Computed values

| formula | space group | method | atomic volume [Å³ per atom] | experimental value |
|---|---|---|---|---|
| Pt$_{3}$YLa$_{2}$Ge$_{4}$ | P$\bar{4}$m2 | r²SCAN | 21.2 | - |
| AlMn$_{8}$Hf$_{3}$ | Cm | r²SCAN | 15.4 | - |
| Cd$_{2}$Na$_{2}$Se$_{2}$S | C2/m | r2SCAN+rVV10 | 26.1 | - |
| WCoP | P21/m | r²SCAN | 12.0 | - |
| GaZr$_{4}$C$_{2}$As | P$\bar{6}$m2 | r²SCAN | 16.8 | - |
| AcV3(BO3)4 | R3 | r2SCAN+U | 10.5 | - |
| RuCuSrO$_{6}$ | C2 | r2SCAN+U | 13.4 | - |
| chromic phosphate | P$\bar{1}$ | r2SCAN+U | 12.3 | CrPO4 (Imma): volume 11.74 Å³/atom (diffraction) |